{"formula": "BiSbTe3", "case": "two-dimensional (2D) nanosheet, isotropic in-plane strain of -3%", "xc": "r²SCAN+D4", "computed bandgap energy [eV]": 1.23}
{"formula": "cubic BaCaYPO6", "sg": "F-43m, #216", "xc": "PBE0@PBE", "computed bandgap energy [eV]": 7.12}
{"formula": "tetragonal NiHgSn4", "sg": "P4/mmm, #123", "case": "pressure: 6 GPa", "xc": "PBEsol", "computed bandgap energy [eV]": 0.00}
{"formula": "Fe2AlB2 MAB phase", "xc": "MS2", "computed bandgap energy [eV]": 0.00, "expt.": "band gap = 0 eV (metallic, no gap)"}
{"formula": "Sb4S3Te3", "case": "two-dimensional (2D) nanosheet, isotropic in-plane strain of +2%", "xc": "LAK", "computed bandgap energy [eV]": 1.07}
{"formula": "monoclinic GeSi2O6", "sg": "C2, #5", "xc": "WC", "computed bandgap energy [eV]": 4.55}
{"formula": "CaZn3O4", "sg": "I-42m", "xc": "GLLB-SC", "computed bandgap energy [eV]": 3.46}
{"formula": "tetragonal Hf2ZrSnO8", "sg": "I-42m, #121", "xc": "HSE06@PBE", "computed bandgap energy [eV]": 5.56}
{"formula": "MgZnO2", "sg": "P4/mmm", "case": "+2% uniaxial strain along [100], other dimensions held", "xc": "GW (G0W0@PBE)", "computed bandgap energy [eV]": 3.42, "expt.": "MgZnO2 (alloy, P63mc): band gap = 4.5 eV (film)"}
{"formula": "hexagonal LiNbO2 (lithium niobite)", "sg": "P63/mmc, #194", "case": "pressure: 3 GPa", "xc": "HSE06@PBE", "computed bandgap energy [eV]": 2.43}
{"formula": "trigonal Ge7Si", "sg": "P3m1, #156", "case": "+3% equibiaxial strain in (0001)", "xc": "HSE06", "remark": "doubtful: the step to a band edge, which was taken from another method's bands, may not hold here", "computed bandgap energy [eV]": 0.00}
{"formula": "monoclinic NaBiSn2O6", "sg": "C2/m, #12", "xc": "HSE06@PBE", "computed bandgap energy [eV]": 3.03}
{"formula": "Sn6S", "sg": "P-31c", "xc": "LDA", "computed bandgap energy [eV]": 0.00}
{"formula": "LiMnAsO4", "sg": "Pnma", "xc": "HSE06", "remark": "not the ground state", "computed bandgap energy [eV]": 2.95}
{"formula": "rhombohedral ScGaN2", "sg": "R-3m, #166", "case": "+0.5% equibiaxial strain in (0001)", "xc": "HSE06", "computed bandgap energy [eV]": 2.66}
{"formula": "monoclinic Mg2SnSiN4", "sg": "C2, #5", "case": "+3.6% (001) biaxial strain, out-of-plane dimension fixed", "xc": "r2SCAN", "computed bandgap energy [eV]": 2.18}
{"formula": "monoclinic Mo2S3Se", "sg": "C2/m, #12", "case": "+1.6% (100) biaxial strain, out-of-plane dimension fixed", "xc": "GFN1-xTB (tight binding)", "computed bandgap energy [eV]": 1.30, "expt.": "Mo2S3Se (alloy, P63/mmc): optical gap = 1.79 eV (1 layer, photoluminescence)"}
{"formula": "orthorhombic W3TaS6Se2", "sg": "Imm2, #44", "xc": "rev-vdW-DF2", "computed bandgap energy [eV]": 0.00}
{"formula": "tetragonal Ni6SbSe2", "sg": "I4mm, #107", "case": "constrained to the Ni6SbTe2 lattice", "xc": "optB88-vdW", "computed bandgap energy [eV]": 0.00}
{"formula": "LuYIn4Ga2", "sg": "Pmm2", "case": "+1% biaxial strain in the (001) plane", "xc": "PBE", "computed bandgap energy [eV]": 0.00}
{"formula": "Ba2TiSnO6", "sg": "P4/mmm", "case": "-1.6% biaxial strain in the (100) plane", "xc": "HSE06", "computed bandgap energy [eV]": 3.31}
{"formula": "hexagonal WPBr", "sg": "P-6m2, #187", "case": "constrained to the WPI lattice", "xc": "PBE+D3(BJ)", "computed bandgap energy [eV]": 0.00}
{"formula": "Sn2GeSi", "sg": "P-4m2", "case": "at 6 GPa", "xc": "HSE06", "computed bandgap energy [eV]": 0.70}
{"formula": "4H-zinc sulphide", "case": "initial symmetry P63mc, configuration 1", "xc": "LDA", "computed bandgap energy [eV]": 2.03, "expt.": "band gap = 3.85 eV (4H)"}